DFT results

Compound & Symmetry & Case & expt. & Functional & Result \\
\hline
SrGeTe2 & P4/mmm, No. 123 & - & - & DFT-PBEsol & mean atomic volume 31.4 Å^3/atom \\
Zn6SSe2Te3 & Amm2, No. 38 & - & - & DFT-HSE06 & ρ 5.253 g/cm^3; mean nearest-neighbour (NN) spacing 2.491 angstrom; lattice parameter a 12.50 angstrom; unit cell dimension b 8.331 angstrom; c-axis length 11.72 angstrom \\
CsHI2 & I4/mcm, No. 140 & -1.5% [100] uniaxial strain, lateral dimensions fixed & - & DFT (LDA) & directionally averaged hole effective mass (harmonic mean) 0.766 m_e; strain energy 0.645 meV per atom; σ (uniaxial, tension positive) -0.336 GPa \\
WOBr2I2 & P-1, No. 2 & P-1-type order, 71% pairs of dissimilar atoms & - & r2SCAN+rVV10 & mean atomic volume 29.0 Å^3/atom \\
ferroelectric lithium tantalate & - & - & band gap = 4.8 eV & DFT-HSE06 & calculated band gap E_g 5.31 eV \\
NbAg2 & Immm, No. 71 & - & - & PET-OMat-S (machine-learned potential) & formation energy per atom 0.29 eV atom⁻¹ \\
WMn2Al & P4/mmm, No. 123 & at the lattice parameters of WMn2In & - & DFT (LDA) & density of states within about 0.2 eV of the Fermi energy 1.049 states/eV per atom; average electron speed at the Fermi level 1.909 10⁵ m/s; spin polarization P close to the Fermi level -56.49 %; highest spin magnetic moment among all atomic sites 0.430 μB; magnetocrystalline anisotropy energy (positive for an easy axis) -0.115 meV per atom; magnetocrystalline anisotropy energy per unit volume (positive values favor an easy axis) -1.353 MJ/m³ \\
m-zirconium dioxide & - & - & volume = 11.70 Å³/atom (diffraction) & DFT-HSE06 & mean atomic volume 11.7 Å^3/atom \\